When La5Sn3 [P63/mcm] is calculated with RPBE (remark: doubtful: it includes the strain energy of another functional's geometry), the energy of formation is -0.69 eV per atom.
When ZnFeO2 [P4/mmm] is calculated with GGA-PBEsol, the energy of formation is -0.93 eV per atom.
When ScLaInAlO6 [R3] is calculated with AM05 (remark: doubtful: it includes the strain energy of another functional's geometry), the energy of formation is -2.82 eV per atom.
We ran PET-MAD-S 1.6 (machine-learned potential) on SC16 gallium(III) arsenide [Pa-3] and found that its energy of formation is -0.28 eV per atom. Experimentally, GaAs (F-43m) has a formation enthalpy of -87.7 kJ/mol (298 K, tin solution calorimetry).
When BiSbSe3 [R3m] is calculated with MACE-MPA-0 (machine-learned potential) (remark: doubtful: it relaxed to a cell whose proportions differ from the given one's by over 8%), the energy of formation is 0.08 eV per atom.
When GePbCSn [P3m1] is calculated with MACE-MPA-0 (machine-learned potential), the energy of formation is 0.71 eV per atom.
When Sr2Y2CP2 [P-6m2] is calculated with GGA-PBEsol, the energy of formation is -0.54 eV per atom.
When MoReS4 [P-6m2] is calculated with DFT-LDA (remark: doubtful: it includes the strain energy of another functional's geometry), the energy of formation is -0.76 eV per atom.
When ordered GaP0.6As0.4 [R3m] is calculated with GGA-PBE, the energy of formation is -0.38 eV per atom.
We ran LAK on Pt3Zn3AlSn [Amm2] (remark: doubtful: it includes the strain energy of another functional's geometry) and found that its energy of formation is -0.41 eV per atom.
We ran MACE-MPA-0 (machine-learned potential) on Sr2YInSe5 [Cmc21] and found that its energy of formation is -1.60 eV per atom.
We ran GGA-PBE on LaYSc2O6 [P-3m1] and found that its energy of formation is -3.51 eV per atom.
We ran GGA-PBE on Mg3Y2P4 [P-43m] and found that its energy of formation is -0.79 eV per atom.
We ran DFT-LDA on Mg2PbP2 [P-4m2] and found that its energy of formation is -0.26 eV per atom.
When MgNb2O6 (magnesium niobate) [P21/c] is calculated with SevenNet-0+D3(BJ) (machine-learned potential), the energy of formation is -2.66 eV per atom. In experiments on MgNb2O6 (Pbcn), the formation enthalpy is -2576 kJ/mol (powder, DSC heat of reaction of MgO with Nb2O5).
When δ′-NbN [P63/mmc] is calculated with AM05, the energy of formation is -1.25 eV per atom. In experiments on NbN (hexagonal), the formation enthalpy is -56.8 kcal/mol, or -1.23 eV/atom.
We ran GGA-PBE on NbWO4 [Cmmm] (remark: doubtful: it includes the strain energy of another functional's geometry) and found that its energy of formation is -2.17 eV per atom.
We ran GGA-PBE on CsPbClI2 [Pmmm] and found that its energy of formation is -1.25 eV per atom.
We ran MACE-MPA-0 (machine-learned potential) on RuFe2Co [P4/mmm] and found that its energy of formation is 0.08 eV per atom.
When FePtPdNi [Pmmm] is calculated with BLYP (remark: doubtful: it includes the strain energy of another functional's geometry), the energy of formation is -0.12 eV per atom.
We ran SevenNet-l3i5 (machine-learned potential) on AgCuPtSn [F-43m] and found that its energy of formation is -0.15 eV per atom.
We ran GGA-PBEsol on Ge2Y2Te5 [P-3m1] and found that its energy of formation is -0.77 eV per atom.
When MgCdZn2O4 [P3m1] is calculated with revPBE+D3(BJ) (remark: doubtful: it includes the strain energy of another functional's geometry), the energy of formation is -1.52 eV per atom.
We ran SevenNet-l3i5 (machine-learned potential) on alpha-lead monoxide (remark: doubtful: it includes the strain energy of another functional's geometry) and found that its energy of formation is -1.12 eV per atom. Experiment gives it a formation enthalpy of -218.99 kJ/mol, or -1.1348 eV/atom (α, red, tetragonal, 298.15 K).